DFT results

Calculations on KNbO3 [Amm2] (-2% uniaxial strain along [100]) with PBE yield an atomic volume of 13.4 Å^3/atom. Measurements on unstrained KNbO3 (Amm2) find a volume of 12.94 Å³/atom (diffraction).

Calculations on cubic SrTiO3 [Pm-3m] (+3% biaxial strain in the (001) plane) with HSE06 yield a theoretical band-gap energy of 3.12 eV. When unstrained SrTiO3 (perovskite, Pm-3m) is measured, the band gap is 3.25 eV (ellipsometry).

With rSCAN, we obtain for Ta<sub>2</sub>InLuO<sub>8</sub> [P2] (+3% biaxial strain in the (001) plane) an electron effective mass m* of 2.03 m₀.

Calculations on MgZn3O4 [P3m1] (-1% biaxial strain in the (0001) plane) with PBE yield a strain-induced change in total energy of 1.732 meV/atom and an average in-plane stress (tensile positive) of -2.130 GPa.

Calculations on NaCl-type indium monotelluride (at 3 GPa) with PBE+D3 yield a near-Fermi-level density of states (DOS, window half-width ≈ 0.2 eV) of 0.445 states/eV per atom.

With PBE, we obtain for cubic barium zirconate a theoretical band-gap energy of 3.15 eV. Experimentally, BaZrO3 (Pm-3m) has a band gap of 5.3 eV (cubic perovskite).

Calculations on vanadium diselenide [P-3m1] (on the lattice of VS2) with LDA yield a near-Fermi-level density of states (DOS, window half-width ≈ 0.2 eV) of 0.665 states/eV per atom and a ⟨v<sub>F</sub>⟩ of 3.790 10⁵ m/s.

With PBEsol, we obtain for GeSiSb<sub>2</sub>O [Cc] a compression modulus of 22 GPa.